Calculations on orthorhombic tin telluride in Pnma with rev-vdW-DF2 yield a calculated energy band gap of 0.00 eV. Experimentally, SnTe (Fm-3m) has a band gap of 0.2 eV.
With HSE06 with spin-orbit coupling, we obtain for Ba2MgZn3Bi4 in C222 a calculated energy band gap of 0.00 eV.